| Formula | Space group | Case | Theory | Remark | Result | experimental value |
|---|---|---|---|---|---|---|
| orthorhombic Zn2NiPd | Pmmm, #47 | - | PBEsol | - | density of states within about 0.4 eV of the Fermi level 0.320 states/eV per atom | - |
| trigonal Ni3Co3MoW | P3m1, #156 | superlattice, 2/2 stacking | LDA | - | density of states within about 0.4 eV of the Fermi level 0.974 states/eV per atom | - |
| tetragonal dihafnium nitride (Hf2N) | P4_2/mnm, #136 | - | LDA | - | density of states within about 0.4 eV of the Fermi level 0.428 states/eV per atom | - |
| cubic CoRhCr2 | Fm-3m, #225 | - | LDA | - | density of states within about 0.4 eV of the Fermi level 1.372 states/eV per atom; spin polarisation near the Fermi level 44.89 %; largest spin moment on one atom 1.828 μB | - |
| TaTiCN | P3m1 | - | PW91 | - | density of states within about 0.4 eV of the Fermi level 0.430 states/eV per atom | - |
| 1T-titanium diselenide | - | - | r2SCAN+rVV10 | - | density of states within about 0.4 eV of the Fermi level 0.265 states/eV per atom | - |
| monoclinic NbTaZr2N4 | Cm, #8 | superlattice, 1/1 stacking | TPSS | - | density of states within about 0.4 eV of the Fermi level 0.347 states/eV per atom | - |
| trigonal HgFeSb2 | P-3m1, #164 | - | PBE | - | density of states within about 0.4 eV of the Fermi level 0.784 states/eV per atom; spin polarisation near the Fermi level -53.93 %; largest spin moment on one atom 1.331 μB | - |
| tetragonal PtCoGeSi | P4mm, #99 | - | PW91 | doubtful | density of states within about 0.4 eV of the Fermi level 0.525 states/eV per atom | - |
| tetragonal Sn2Cu2AuAg | I4mm, #107 | superlattice, 1/1 stacking | LDA | - | density of states within about 0.4 eV of the Fermi level 0.336 states/eV per atom | - |
| orthorhombic manganese phosphide (MnP) | Pnma, #62 | - | r2SCAN | - | density of states within about 0.4 eV of the Fermi level 0.431 states/eV per atom; spin polarisation near the Fermi level -47.15 %; largest spin moment on one atom 1.667 μB | ordered moment 1.29 μB (for Mn, roughly, in the ferromagnetic phase) |
| CdHgO2 | P4/nmm | 2 + 2 superlattice | PBEsol | doubtful | density of states within about 0.4 eV of the Fermi level 0.121 states/eV per atom | - |
| monoclinic PbSnP2 | P2/m, #10 | superlattice, 1/1 stacking | LDA | - | density of states within about 0.4 eV of the Fermi level 0.185 states/eV per atom | - |
| tetragonal BiLa4SbO4 | P4/nmm, #129 | superlattice, 2/2 stacking | MS2 | doubtful | density of states within about 0.4 eV of the Fermi level 0.168 states/eV per atom | - |
| trigonal InAlGa2N2As2 | P3m1, #156 | superlattice, 1/1 stacking | r2SCAN | - | density of states within about 0.4 eV of the Fermi level 0.173 states/eV per atom | - |
| monoclinic PdPt3Si2Ge2 | Pm, #6 | superlattice, 1/1 stacking | AM05 | - | density of states within about 0.4 eV of the Fermi level 0.258 states/eV per atom | - |